Q: What does HSE06 give for Sn substituting for Nb (6-fold site) in Ba5Nb4O15 (P-3m1) (1 in 4)?
A: The calculated widest gap in the density of states around E_F is 4.420 eV, the calculated electronic gap between occupied and empty levels is 0.000 eV, the net magnetic moment of the simulation cell (spin only) is 1 μB and the largest atomic spin magnetic moment is 0.202 μB.
Experimentally, undoped Ba5Nb4O15 (layered perovskite, P-3m1) has a band gap of 3.85 eV.

Q: What does HSE06 give for AcZnPO (R-3m)?
A: The calculated widest gap in the density of states around E_F is 1.734 eV and the calculated electronic gap between occupied and empty levels is 1.734 eV.

Task: estimate the HSE06 result for a neutral S vacancy (next to 1 Hf and 2 Zr) in a sheet of HfZr₂S₃Se₃ (cell size N_atoms = 27).
Answer: calculated widest gap in the density of states around E_F 1.549 eV

Q: What does HSE06 give for Ag at the Cu position in wurtzite-stannite Cu₂ZnGeS₄ (on 1 of 8 sublattice sites)?
A: The calculated widest gap in the density of states around E_F is 1.805 eV and the calculated electronic gap between occupied and empty levels is 1.805 eV.
When undoped Cu2ZnGeS4 (orthorhombic, Pmn21) is measured, the band gap is 2.0 eV.

Q: What does r2SCAN+D3(BJ)-ATM give for Ga at the Cd position in tetragonal Cs₃CdCl₅ (I4/mcm) (on 1 of 4 sublattice sites)?
A: The calculated widest gap in the density of states around E_F is 2.514 eV and the calculated electronic gap between occupied and empty levels is 0.764 eV.

Q: What does HSE06 give for a neutral F interstitial in SrCaGa4O8 (Imm2) (28-atom cell)?
A: The calculated widest gap in the density of states around E_F is 2.336 eV, the calculated electronic gap between occupied and empty levels is 2.316 eV, the net magnetic moment of the simulation cell (spin only) is 1 μB and the largest atomic spin magnetic moment is 0.826 μB.

Task: estimate the optPBE-vdW result for an ultrathin sheet of W₂Mo₃S₉Se.
Answer: calculated widest gap in the density of states around E_F 1.752 eV and calculated electronic gap between occupied and empty levels 1.752 eV

Task: estimate the r2SCAN+rVV10 result for Ni at the Ge position in orthorhombic CuGeO₃ (on 1 of 6 sublattice sites) (remark: not the ground state; doubtful).
Answer: calculated widest gap in the density of states around E_F 0.655 eV and calculated electronic gap between occupied and empty levels 0.259 eV
Experimentally, undoped CuGeO3 (orthorhombic chain germanate, Pmma) has a band gap of 3.5 eV (optical absorption).